Simulation summary

Calculations on wurtzite beryllium sulfide with DFT-LDA yield a volume of 13.9 Å³/atom.
Calculations on La2Ni3Sn in P-6m2 with HSE06 hybrid DFT yield a calculated band gap of 0.00 eV.
With DFT (PBEsol), we obtain for AgK4Na3O4 in I-42m a shear modulus (Hill average) of 16.34 GPa, a Young's modulus (Hill average) of 43.53 GPa, a highest zone-centre vibration of the computed cell of 329.5 cm⁻¹, an energy of mixing from KNaO and KAgO in the P4/nmm structure of -1.356 meV/atom, a Poisson's ratio (Hill average) of 0.332 and a longitudinal speed of sound in a polycrystal of 4.404 km/s.
With PET-OMAD-S (machine-learned potential), we obtain for HfMoSi in P-62m (remark: without LO-TO splitting) a highest zone-center phonon frequency of 412 cm-1.
Calculations on Ag2CoInPd in P3m1 (under biaxial strain of +0.8% in the (0001) plane) with r2SCAN+rVV10 yield a density of states within about 0.2 eV of the Fermi level of 0.494 states/eV per atom, a spin polarisation near the Fermi level of -25.95 %, a largest spin moment on one atom of 2.094 μB, an energy relative to the unstrained cell of 1.249 meV/atom and a mean in-plane stress, positive in tension of 1.369 GPa.
Calculations on Sn2Ti5Zr in I4/mmm with r2SCAN meta-GGA yield a volume of 18.7 Å³/atom.
Calculations on 10H-SiC in P3m1 (at 4 GPa) with HSE06 hybrid DFT yield a volume of 10.1 Å³/atom. When SiC (P3m1) at ambient pressure is measured, the volume is 10.34 Å³/atom (diffraction).
Calculations on Br6GeScTl in P312 with DFT (PBEsol) yield a hole mass (harmonic mean over directions) of 2.331 m_e, a shear modulus (Hill average) of 6.08 GPa, a Young's modulus (Hill average) of 16.27 GPa, an elastic constant C11 of 34.16 GPa and an elastic constant C12 of 20.79 GPa.
Calculations on Ge3Si4Sn in Cm (under biaxial strain of -3% in the (001) plane) with PET-OMAD-S (machine-learned potential) (remark: without LO-TO splitting) yield a highest zone-center phonon frequency of 492 cm-1.
Calculations on As4MgWZn2 in I-42m with DFT-LDA yield a volume of 22.9 Å³/atom.
With HISS, we obtain for HfMn3Ti2V6 in Immm (under biaxial strain of -1.2% in the (001) plane) a calculated band gap of 0.00 eV.
Calculations on AlBiCd2O6 in R3 with vdW-DF-cx yield a lowest optical phonon at the zone centre (negative if imaginary) of 86.97 cm⁻¹.